Computed values

Ga3NAs2 (P3m1), (11-20) surface, 3.7 Å film
functional: DFT (PBEsol)
ionization potential: 5.5 eV

ferroelectric LiNbO3
functional: rSCAN
remark: doubtful: it includes the strain energy of another functional's geometry
formation energy per atom: -2.9 eV atom⁻¹
lab value: formation enthalpy = -1365.2 kJ/mol (hexagonal, 298 K)

LaSi2TaO8 (I-4m2), In_Si (site 2 of 2), on 1 of 6 sublattice sites
functional: DFT (PBE)
remark: doubtful
energy of substitution: 4.8 eV

LaIn3 (Pm-3m), (111) facet, 11.1-Å-thick slab
functional: DFT (PBE)
mean nearest-neighbour distance: 3.324 Å
geometric slab thickness excluding atomic radii: 8.385 Å
minimum interatomic distance: 3.258 Å

alpha-V2O5 (Pmmn), sheet, 1 layer
functional: optB88-vdW
calculated lowest direct bandgap: 2.334 eV
lab value: bulk V2O5 (Pmmn): smallest direct gap = 2.3 eV (powder, diffuse reflectance)

Mn3Ir (P63/mmc), neutral Ir-on-Mn antisite, 24-atom cell
functional: DFT (PBE)
mean outward relaxation of the nearest neighbours around the defect: 0.034 Å
maximum host-atom displacement Δr_max: 0.058 Å

Ti2NbMoSi8 (C222)
functional: DFT (PBE)
mass density: 4.981 g/cm^3
mean nearest-neighbour distance: 2.532 Å
lattice constant a: 8.301 Å
unit-cell parameter b: 8.614 Å
lattice constant c: 4.748 Å
average distance d_avg from Mo to the 10 nearest atoms: 2.679 Å

NbVMoO8 (Cm)
functional: vdW-DF-cx
formation energy per atom: -2.4 eV atom⁻¹

Zn4Sn2SiGeN8 (P1)
functional: HSE06 hybrid DFT
calculated bandgap energy: 2.6 eV

ordered AlAs0.5Sb0.5 (P3m1)
functional: DFT (PBEsol)
remark: doubtful: the gap is so narrow that the bands may be inverted
electron effective mass m*: 0.08 m0

Sn2GeSiO8 (P-1)
functional: DFT (PBEsol)
V/N: 10 A^3/atom

WZ AlAs, neutral Al_i, As-rich limit, 48-atom supercell
functional: DFT (PBEsol)
remark: doubtful: it includes the strain energy of another functional's geometry
energy of formation: 3.8 eV